- FeV2TeS5 (Cm): vdW-DF2 (remark: doubtful: it includes the strain energy of another functional's geometry) E_f -0.58 eV per atom
- CsLi3Ta4O12 (Im-3): DFT-HSE06 calculated band gap 3.74 eV
- Ca3Zn2Ga (P-3m1, no. 164), +1% biaxial strain in the (10-10) plane: DFT-r2SCAN DOS near EF (about ±0.4 eV) 0.537 states/eV per atom, strain-induced change in total energy 0.994 meV per atom, average in-plane stress (σxx + σyy)/2 (tensile > 0) 0.787 GPa
- ZrPt5Ag2 (I4/mmm, no. 139): DFT-PBEsol volume per atom 15.9 Å³ per atom
- Au12In3Sn (P4/mmm, no. 123): optB88-vdW (remark: doubtful: it includes the strain energy of another functional's geometry) E_f -0.06 eV per atom
- ordered Hf0.25Ti0.75O2 (Immm, no. 71): PET-OMat-S (machine-learned potential) volume per atom 11.2 Å³ per atom
- Sr2Zr3O8 (C2/m, no. 12), at 12 GPa: DFT-HSE06 volume per atom 14.0 Å³ per atom
- CrAuPd6 (P4/mmm, no. 123): optB88-vdW (remark: not the ground state) magnetization M 0.35 μ_B/atom
- TiPt3S3Se5 (P3m1, no. 156): r²SCAN+D3(BJ) (remark: doubtful: so small a gap may close between the k-points) calculated band gap 0.09 eV
- Ni3Ge4 (C2/m): DFT-PBEsol DOS near EF (about ±0.2 eV) 0.391 states/eV per atom
- cyclohexasulfur (sulfur): r²SCAN+D3(BJ) (remark: without LO-TO splitting) highest Γ-point phonon frequency 475 1/cm; vs expt.: highest zone-centre phonon 471 cm⁻¹ (183 K, Raman)
- Au2SnSb (P4/mmm), -1.6% uniaxial strain along [110]: PET-MAD-S 1.6 (machine-learned potential) strain-induced change in total energy 2.339 meV per atom, longitudinal stress in uniaxial tension (+) or compression (−) -2.010 GPa
- BaGe2As2 (P4_2mc, no. 105): DFT-HSE06 calculated band gap 0.74 eV
- Sc2InTe (R-3m, no. 166): HSEsol DOS near EF (about ±0.2 eV) 0.373 states/eV per atom, ⟨vF⟩ 5.522 10⁵ m/s, G_VRH 31.66 GPa, Young's modulus (Voigt–Reuss–Hill average) 82.52 GPa, elastic modulus C11 104.8 GPa, elastic modulus C12 35.01 GPa
- NiTi2S4 (C2/m): HISS DOS near EF (about ±0.4 eV) 0.271 states/eV per atom
- TaMnIr2 (Pmmm): DFT-PBEsol (remark: not the ground state) volume per atom 14.2 Å³ per atom
- CaCoRuSiGe (P4mm, no. 99): vdW-DF2 DOS near EF (about ±0.4 eV) 0.735 states/eV per atom
- YScO3 (Pnma): G0W0+BSE binding energy of the first direct exciton 0.602 eV, energy of the first bright exciton 6.200 eV, optical absorption threshold at 10 per micron 6.095 eV, reflectance at 589 nm 12.44 %, refractive index at a wavelength of 589 nm 2.090
- SBN50 (P2/m, no. 10): SevenNet-l3i5 (machine-learned potential) volume per atom 14.2 Å³ per atom
- ordered HgSe0.5Te0.5 (C2, no. 5): SevenNet-l3i5+D3(BJ) (machine-learned potential) ΔE relative to the I-42m configuration 0.649 meV per atom
- MnPb3O8 (R-3m): BEEF-vdW (remark: doubtful: it relaxed to a cell whose proportions differ from the given one's by over 8%) volume per atom 14.8 Å³ per atom
- KBiHfTiO6 (F-43m): DFT-PBEsol (remark: doubtful) conduction-band effective mass 0.28 m_e
- A15 V3Pt, at 6 GPa: DFT-r2SCAN volume per atom 13.4 Å³ per atom; vs expt.: V3Pt (Pm-3n) at ambient pressure: volume 13.89 Å³/atom (diffraction)
- C6H6Se4 (P21), at 1 GPa: HSE06+D3 volume per atom 13.4 Å³ per atom